Within HSE06 hybrid DFT, ilmenite-type NaBiO3 is found to have a calculated minimum vertical gap between the valence and conduction bands of 2.74 eV.
tetragonal Zn2PtO4 (P4122, No. 91) was studied in HSE06 hybrid DFT, where its calculated minimum vertical gap between the valence and conduction bands equals 3.57 eV, its calculated electronic band gap Eg with SOC included equals 3.51 eV, its mass density equals 8.31 g/cc and its energy relative to competing phases equals -34 meV per atom.
Within HSE06 hybrid DFT, monoclinic Nd2GaIrO6 (P21/c, No. 14) (remark: 4f levels left out) is found to have a calculated minimum vertical gap between the valence and conduction bands of 3.26 eV and a calculated electronic band gap Eg with SOC included of 3.09 eV.
Ba4SbI5 (C2/m) was studied in HSEsol, where its calculated minimum vertical gap between the valence and conduction bands equals 1.93 eV, its calculated electronic band gap Eg with SOC included equals 1.79 eV, its mass density equals 4.41 g/cc and its energy relative to competing phases equals 21 meV per atom.
rhombohedral ordered CdSe0.2S0.8 (R3m, No. 160) was studied in HSE06 hybrid DFT, where its calculated minimum vertical gap between the valence and conduction bands equals 1.71 eV and its calculated electronic band gap Eg with SOC included equals 1.59 eV.
Within HSE06 hybrid DFT, cubic Na6O(SO4)2 (Fm-3m, No. 225) is found to have a calculated minimum vertical gap between the valence and conduction bands of 4.79 eV.
cubic In2HfBr6 (Fm-3m, No. 225) was studied in HSE06 hybrid DFT, where its calculated minimum vertical gap between the valence and conduction bands equals 4.06 eV.
Within HSE06 hybrid DFT, tetragonal SrMgSi4O10 (P4/ncc, No. 130) is found to have a calculated minimum vertical gap between the valence and conduction bands of 6.29 eV and a calculated electronic band gap Eg with SOC included of 6.29 eV.
Within HSE06 hybrid DFT, MgWO4 (C2/m) is found to have a calculated minimum vertical gap between the valence and conduction bands of 5.89 eV and a calculated electronic band gap Eg with SOC included of 5.84 eV. Experimentally, MgWO4 (P2/c) has an optical gap of 4.17 eV (at an unstated temperature, by ultraviolet–visible spectroscopy, on a sample made by solid-state reaction). Experimentally, MgWO4 (wolframite, monoclinic, P2/c) has a band gap of 4.06 eV.
KCuTeO5 (P21/m) was studied in HSE06 hybrid DFT, where its calculated minimum vertical gap between the valence and conduction bands equals 2.79 eV and its calculated electronic band gap Eg with SOC included equals 2.47 eV.
Within HSE06 hybrid DFT, rhombohedral BaNbF6 (R-3m, No. 166) is found to have a calculated minimum vertical gap between the valence and conduction bands of 2.37 eV.
triclinic Fe4(SeO3)3(SeO4)3 (P-1, No. 2) was studied in r²SCAN+U, where its calculated minimum vertical gap between the valence and conduction bands equals 2.19 eV.
Within HSE06 hybrid DFT, trigonal Ra3(AsO4)2 (P-3, No. 147) is found to have a calculated minimum vertical gap between the valence and conduction bands of 5.27 eV and a calculated electronic band gap Eg with SOC included of 5.22 eV.
Be(HCO3)2 (C2/c) was studied in HSE06 hybrid DFT, where its calculated minimum vertical gap between the valence and conduction bands equals 7.97 eV.
Within HSE06 hybrid DFT, hexagonal ErCuO2 (P63/mmc, No. 194) (remark: 4f levels left out) is found to have a calculated minimum vertical gap between the valence and conduction bands of 4.09 eV and a calculated electronic band gap Eg with SOC included of 3.97 eV.
monoclinic Si2S3Cl2 (C2/m, No. 12) was studied in HSE06 hybrid DFT, where its calculated minimum vertical gap between the valence and conduction bands equals 4.94 eV.